Computed values

Pb2CGe (R3m), (11-20) face, d_slab = 4.0 Å
functional: WC
calculated smallest direct gap: 0.501 eV

GaAlAsSb (Pmc21)
functional: HSE06 hybrid DFT
calculated smallest direct gap: 0.885 eV

V-Co-Ga compound VCo2Ga (Fm-3m), (110) face, d_slab = 8.0 Å
functional: DFT (PBEsol)
mean distance to the nearest neighbour: 2.350 Å
distance between the film's outermost nuclei: 6.420 Å
shortest distance between two atoms: 2.277 Å

B2 ruthenium aluminide (Pm-3m), substitutional Hf impurity at the Al site, 1/16 substitution
functional: MACE-MPA-0 (machine-learned potential)
substitution energy: -0.2 eV

In2HgTe2 (indium mercury telluride) (P-1), neutral interstitial Te, supercell size: 30 atoms, reference: pure elements
functional: SOGGA
remark: doubtful: it includes the strain energy of another functional's geometry
formation energy: -0.1 eV

NbWAlC (niobium tungsten aluminum carbide) (P-3m1), substitutional Ge impurity at the Al site, 1/8 substitution
functional: HSE06 hybrid DFT
density of states within about 0.4 eV of the Fermi level: 0.344 states/eV per atom

Pb2Cd2SnSe5 (lead cadmium tin selenide) (R-3m), (010) face, d_slab = 8.4 Å
functional: DFT-LDA
calculated band gap: 0.9 eV

Sr-Pt-Al compound SrPtAl2 (R-3m), (10-10) face, d_slab = 9.9 Å
functional: DFT (PBEsol)
calculated band gap: 0.0 eV

Sn5Ge5Si2 (Cm), neutral Si-on-Ge antisite (next to 2 Ge and 2 Sn), 36-atom cell
functional: r2SCAN meta-GGA
mean outward shift of the defect site's first shell of neighbours: -0.040 Å
largest shift of a host atom: 0.041 Å

Ir-Co-Al compound IrCo2Al4 (Cmmm)
functional: r2SCAN meta-GGA
density: 7.361 g/cm³
mean distance to the nearest neighbour: 2.484 Å
lattice constant a: 5.619 Å
lattice constant b: 8.219 Å
lattice constant c: 4.084 Å
mean distance from Co to its 12 nearest neighbours: 2.599 Å

wolframite-type gallium niobate
functional: DFT (PBEsol)
electron effective mass: 1.05 m_e

zirconium triselenide (P2_1/m), substitutional Bi impurity at the Se site (site 2 of 3), 1/24 substitution
functional: rVV10
density of states within about 0.4 eV of the Fermi level: 0.246 states/eV per atom

Ti5CuSb2 (C2/c), Fe substituting for Cu, 1 in 4
functional: r2SCAN meta-GGA
lattice constant a: 11.62 Å
lattice constant b: 10.40 Å
lattice constant c: 5.121 Å
mean distance from the doped site to its 10 nearest neighbours: 2.593 Å
change in volume per atom: -0.062 %

In4P2AsSb (Cm)
functional: DFT-LDA
remark: doubtful: the k-points may have missed a band edge, or a crossing of bands
calculated gap between filled and empty levels: 0.070 eV

Cd3Sn3WO12 (cadmium tin tungsten oxide) (R3), neutral Sn vacancy defect, cell size N_atoms = 38
functional: r2SCAN+D3(BJ)
calculated widest gap near the Fermi level: 1.237 eV
calculated gap between filled and empty levels: 0.433 eV

chalcopyrite ZnGeAs2 (I-42d), Si substituting for Ge, 1 in 10
functional: HISS
calculated widest gap near the Fermi level: 1.602 eV
calculated gap between filled and empty levels: 1.602 eV
lab value: undoped ZnGeAs2 (I-42d): band gap 1.15 eV

Fe4Ge (iron germanide), (110) surface slab, ~9 Å thick, outermost Fe replaced by Mo
functional: DFT (PBEsol)
density of states within about 0.2 eV of the Fermi level: 0.949 states/eV per atom
spin polarisation near the Fermi level: -8.43 %
largest spin moment on one atom: 2.258 μB

La2RhAs2 (lanthanum rhodium arsenide) (P6_3/mmc)
functional: DFT (PBEsol)
density of states within about 0.2 eV of the Fermi level: 0.694 states/eV per atom

AgAlO2 (P63/mmc), Ru substituting for Ag, 1 in 8
functional: SCAN+rVV10
net spin moment of the cell: 2.937 μB
largest spin moment on one atom: 2.263 μB

Cr (Pm-3n), (001) surface, 6.2 Å film
functional: DFT (PBEsol)
density of states within about 0.2 eV of the Fermi level: 1.187 states/eV per atom

Sc-Pd-Pt-Bi compound Sc4PdPt17Bi2 (I4mm)
functional: r2SCAN meta-GGA
density of states within about 0.4 eV of the Fermi level: 0.489 states/eV per atom

4H-elemental silver (P6_3/mmc), Zn on a lattice site (site 2 of 2), 1/36 substitution
functional: HSE12s
density of states within about 0.4 eV of the Fermi level: 0.212 states/eV per atom

Bi2Sb4SeTe8 (P3m1), neutral Cu in an interstitial position, cell size N_atoms = 45
functional: r2SCAN+D3(BJ)
largest shift of a host atom: 0.194 Å

W-Ru-Ni compound W2RuNi (I4/mmm), (100) face, d_slab = 5.7 Å
functional: DFT (PBEsol)
calculated band gap: 0.0 eV